First-principles data

Experiment gives CeO4P (P21/c) a volume of 12.45 Å³/atom (diffraction). According to r2SCAN, CeO₄P in I4₁/a, tetragonal has a volume of 12.1 Å³/atom. At the PBE level, B₄ReW in P-6m2, hexagonal shows a formation energy of -0.39 eV/atom. According to r2SCAN, AuBa in Fm-3m, cubic has a net spin moment of 0.00 μB/atom. At the r2SCAN level, solid hydrogen peroxide (H₂O₂) in P4₁2₁2, tetragonal shows a calculated E_g of 5.45 eV. At the PBE level, H₆MgTi in R-3m, rhombohedral shows a ρ_calc of 2.66 g/cm^3, an energy relative to the most stable decomposition products of 221 meV/atom, a cohesive energy (E_coh) of 2.58 eV/atom and a D(E_F) of 0.17 per eV per atom. According to PBE, UTi2O6 in C2/m has a calculated E_g of 0.00 eV. According to r2SCAN+U, F₇RbVZr in Cmcm, orthorhombic has a volume of 15.2 Å³/atom. At the r2SCAN linear response level, SrVHO2 in P4/mmm (transition: Néel) shows a Weiss temperature from linear-response exchange parameters of -697 K, a spin-wave bandwidth (linear response) of 223 meV and a magnon velocity v_m calculated by the linear-response method of 89.1 km s⁻¹. At the PBE level, Rb2KInF6 in I4/m shows a formation energy of -2.73 eV/atom. At the r2SCAN level, CuF₄Rb in I4/mcm, tetragonal shows a volume of 14.4 Å³/atom. According to r2SCAN, CsF₆P in R-3, rhombohedral has a ρ_calc of 3.59 g/cm^3, an energy relative to the most stable decomposition products of -231 meV/atom and a cohesive energy (E_coh) of 4.21 eV/atom. According to r2SCAN, AmBa₂O₆Zr in P4/mmm, tetragonal has a net spin moment of 0.00 μB/atom. At the HSE06 level, Cu₂O₅PbSc₂ in P2₁/m, monoclinic shows a calculated min. direct gap of 2.35 eV. According to r2SCAN+U, Ca₄Mn₃O₇ in C2/m, monoclinic has a calculated min. direct gap of 3.04 eV. According to r2SCAN, tetragonal Mn₂RhSn in I-4m2, tetragonal has a formation energy of -0.35 eV/atom. At the r2SCAN level, NaMnZnAs2 in I-4m2 shows a formation energy of -0.44 eV/atom. At the r2SCAN level, MnSe₂Tl in P6₃/mmc, hexagonal shows an energy relative to the most stable decomposition products of 2 meV/atom. According to PBE, CdO₄Y₂ in Fd-3m, cubic has a volume of 15.8 Å³/atom. In the lab, AuInLi2 (F-43m) shows a volume of 16.90 Å³/atom (diffraction). At the r2SCAN level, AuInLi₂ in F-43m, cubic shows a volume of 17.0 Å³/atom. At the PBE level, B₂Ce₄N₅ in C2/m, monoclinic shows a net spin moment of 0.16 μB/atom. According to r2SCAN, Na2Zr(PO4)2 in P-3 has a net spin moment of 0.00 μB/atom. According to HSE06, Ba₅Bi₂MgSb₂ in Cm, monoclinic has a net spin moment of 0.00 μB/atom. When Cl3V (R-3) is measured, the density is 2.82 g/cm³ (293 K, pyknometry) and the cohesive energy is 3.76 eV per atom (heats of formation). At the r2SCAN level, Cl₃V in R-3, rhombohedral shows a ρ_calc of 2.62 g/cm^3 and a cohesive energy (E_coh) of 3.75 eV/atom. According to r2SCAN+U, Mo₇O₄₃P₁₂ in C2/m, monoclinic has a formation energy of -2.33 eV/atom. At the PBE level, Co₃Ga₂RhV₂ in P-4m2, tetragonal shows a volume of 12.5 Å³/atom. In the lab, AlCo3U2 (P63/mmc) shows a density of 12.97 g/cm³ (MgZn2 type, X-ray density). At the r2SCAN level, AlCo₃U₂ in P6₃/mmc, hexagonal shows a ρ_calc of 12.91 g/cm^3, an energy relative to the most stable decomposition products of 51 meV/atom, a cohesive energy (E_coh) of 5.00 eV/atom and a D(E_F) of 1.02 per eV per atom. At the r2SCAN level, Be₂HP in R-3m, rhombohedral shows a formation energy of -0.13 eV/atom. Experimentally, F6NiRb2 (Fm-3m) has a volume of 16.83 Å³/atom (diffraction). According to r2SCAN, F₆NiRb₂ in P-3m1, trigonal has a volume of 15.3 Å³/atom. In experiments on Br5Ta (orthorhombic), the density is 4.989 g/cm³. According to r2SCAN+rVV10, Br₅Ta in C2/m, monoclinic has a ρ_calc of 5.15 g/cm^3, an energy relative to the most stable decomposition products of 6 meV/atom and a cohesive energy (E_coh) of 3.67 eV/atom. According to r2SCAN+U, GaInMnO₄ in R3m, rhombohedral has a largest atom-resolved magnetic moment of 4.02 μB, a μ_0M_s of 0.00 T and an energy gain of the FM state over the most stable alternative spin configuration of -93 meV per magnetic atom. According to a fit to the RPA's screening (on r2SCAN's bands), BeNaP in P6₃/mmc, hexagonal has a range-separation parameter of 1.16 Å⁻¹. According to HSE06, BeF₆K₂Mg in Fm-3m, cubic has a calculated min. direct gap of 10.10 eV.